Calculated properties

TaMo3Se2S4Te2 (space group Cm)
functional: DFT-LDA
DOS within ~0.4 eV of EF: 0.316 states/eV per atom

Br4 Hg1 Tl2 (space group #12), (001) facet, 7.4 Å film
functional: BEEF-vdW
remark: doubtful: it includes the strain energy of another functional's geometry
E_surf: 0.09 J m-2

ecandrewsite (zinc metatitanate), substitutional cadmium impurity at the zinc site (CdZn), 1 in 8
functional: r²SCAN+D3(BJ)-ATM
calculated maximum bandgap in the neighbourhood of the Fermi energy: 3.499 eV
calculated gap between the highest occupied and lowest unoccupied levels: 3.499 eV
measured: undoped ZnTiO3 (R-3): band gap 3.1 eV

Sc2Ni2Zn (space group Immm)
functional: GGA-PBEsol
E_form: -0.51 eV per atom

Cu1 In2 Pd3 (space group #123)
functional: HSE
remark: doubtful: it includes the strain energy of another functional's geometry
E_form: -0.58 eV per atom

ordered Cd₀.₈Zn₀.₂S₀.₆Se₀.₄ (space group #8)
functional: PET-MAD-S 1.6 (machine-learned potential)
VRH shear modulus G: 18.25 GPa
aggregate Young's modulus Y (VRH): 49.49 GPa
polycrystalline Poisson's ratio ν (Hill average): 0.356
vL (polycrystal): 4.025 km/s
polycrystalline shear wave velocity: 1.902 km/s
θD^el: 217.0 K

Pt1 S4 Se4 Sn3 (space group #156), neutral platinum vacancy (VPt), 48-atom cell
functional: rVV10
average displacement of first-nearest-neighbor atoms away from the defect site: 0.137 angstrom
displacement d_max of the most displaced host atom: 0.454 angstrom

chalcopyrite silver selenogallate
functional: HSE
V/N: 25.1 Å^3/atom
measured: volume 24.42 Å³/atom (diffraction)

Hf6Ga2N (space group P-3m1)
functional: PET-OMAD-S (machine-learned potential)
E_form: -0.65 eV per atom

hafnium(IV) oxide (space group #137), (101) facet, 8.8 Å film
functional: HISS+SOC
calculated minimum vertical band gap: 6.927 eV
measured: bulk HfO2 (monoclinic, P21/c): smallest direct gap 5.61 eV (powder, 300 K, diffuse reflectance)

ordered Mg₀.₅Zn₀.₅Te₀.₇₅Se₀.₂₅ (space group #6)
functional: HSE
calculated bandgap: 2.46 eV

Cu1 Ni1 Si1 Zn2 (space group #10)
functional: MACE-MPA-0 (machine-learned potential)
E_form: -0.16 eV per atom

Ag1 Al1 Cu2 (space group #99), (110) facet, 6.5 Å film
functional: GGA-PBEsol
remark: doubtful: the k-mesh, or the interpolation on it, may be too coarse
WF: 4.71 eV

Nb3 Pd2 (space group #139), neutral interstitial boron atom (Bᵢ), 25-atom cell, Pd-rich
functional: SevenNet-l3i5 (machine-learned potential)
defect formation energy: -0.04 eV

C16 Ge2 K6 N18 Pt3 (space group #12), middle pair
functional: PET-OMAD-S (machine-learned potential)
energy change ΔE on forming the pair from isolated defects: -3.098 eV

Ge7S2Se2Te3 (space group Cm), neutral Se-on-S antisite (site 1 of 2), 56-atom cell
functional: DD-PBE0
calculated maximum bandgap in the neighbourhood of the Fermi energy: 0.473 eV
calculated gap between the highest occupied and lowest unoccupied levels: 0.473 eV